Calculated properties

Calculations on Cd3Al2Ge3O12 garnet with r²SCAN+rVV10 (remark: no self-trapped carrier was found) yield an electron self-trapping energy of 0.00 eV.
With r²SCAN+U+rVV10, we obtain for MnGeBr4 [#12] a maximum local magnetic moment of 4.57 μB, a J_s of 0.00 T and an energy of the lowest non-ferromagnetic order relative to the ferromagnetic state of -1 meV per magnetic atom.
Calculations on the (111) surface of Pd16S7 [I-43m] with r2SCAN meta-GGA yield a H adsorption energy (r2SCAN) of -0.39 eV, a *CO adsorption energy ΔE from r2SCAN of -1.609 eV and a ΔE(H*) − ΔE(CO*) computed with r2SCAN of 1.22 eV.
With the study of a defect (r²SCAN, against HSE06's band edges), we obtain for the point defect Ge_Se in Cu2In2SeS3 [#5] a ΔE_f of the defect at midgap under optimal growth conditions for its formation of 2.01 eV and a mid-gap defect formation energy minimised over sites and allowed chemical potentials of 2.01 eV.
With r²SCAN+rVV10, we obtain for Pr4RuHg [F-43m] (remark: 4f moments left out) a net magnetization of 0.00 Bohr magnetons per atom.
Calculations on Ba4O3(OH)2 [#164] with r2SCAN meta-GGA yield a shear modulus of 14 GPa and a Young's modulus E of 38 GPa.
Calculations on Sc4AgS2 [#63] with r2SCAN meta-GGA yield a net magnetization of 0.00 Bohr magnetons per atom.
With r2SCAN meta-GGA, we obtain for Sc6Mg2O [#164] a formation energy of -0.71 eV per atom.
With r²SCAN+rVV10, we obtain for Y2RhGa3 [#8] a net magnetization of 0.00 Bohr magnetons per atom.
With r²SCAN+rVV10, we obtain for the Mg3Hg12WS16(211) surface [#217] a surface energy per unit area of 0.26 J/m2.
Calculations on PbGa4O7 [C2/c] with r2SCAN meta-GGA yield a formation energy of -1.92 eV per atom.
With r²SCAN+rVV10, we obtain for Ga2Se5 [#2] a mass per unit volume of 4.96 g/cm^3 and an E_coh per atom of 3.27 eV per atom.
Calculations on K2Zn3O4 [#15] with the study of doping limits (r²SCAN, against HSE06's band edges) yield an n-type pinning energy below the CBM of -0.37 eV and a p-type dopability limit above the valence band edge of 0.25 eV.
With HSEsol, we obtain for Al35MoN36 [#8] (remark: the magnetic order is undecided) a maximum local magnetic moment of 1.35 μB and a J_s of 0.05 T.
Calculations on BaCuSeF [#129] with r2SCAN meta-GGA yield a formation energy of -2.25 eV per atom.
Calculations on Rh3Zn2Ga [Cmmm] with r2SCAN meta-GGA yield a shear modulus of 92 GPa and a Young's modulus E of 240 GPa.
Calculations on BiSb3Te6 [#160] with r²SCAN+rVV10 yield a mean atomic volume of 33.6 Å³ per atom.
With r2SCAN meta-GGA, we obtain for Y16HfZr15O56 [R-3m] a net magnetization of 0.00 Bohr magnetons per atom.
Calculations on the (013) surface of MnFeGa [Pnma] with r2SCAN meta-GGA yield a work function φ of 4.32 eV.
Calculations on Co4ZnGa11 [#10] with r²SCAN+rVV10 yield a shear modulus of 69 GPa and a Young's modulus E of 174 GPa.
With r²SCAN+rVV10, we obtain for Cd8Zn3PtTe12 [#1] (NSP calculation) a mean atomic volume of 31.9 Å³ per atom.
Calculations on Mg3SbN [#221] with r²SCANh yield a formation energy of -0.77 eV per atom.
When SrIn2O4 (Pnma) is measured, the band gap is 3.8 eV (orthorhombic, powder, UV-vis diffuse reflectance). With HSE06 hybrid DFT, we obtain for SrIn2O4 [Pnma] a calculated direct band gap of 3.52 eV.
Calculations on the Y4Cu2AuSb8(101) surface [#121] with r2SCAN meta-GGA (remark: on (101), with the saddle 0.23 eV below the gas) yield a DFT-r2SCAN reaction barrier for H2O dissociation starting from the free molecule and clean surface of 0.00 eV.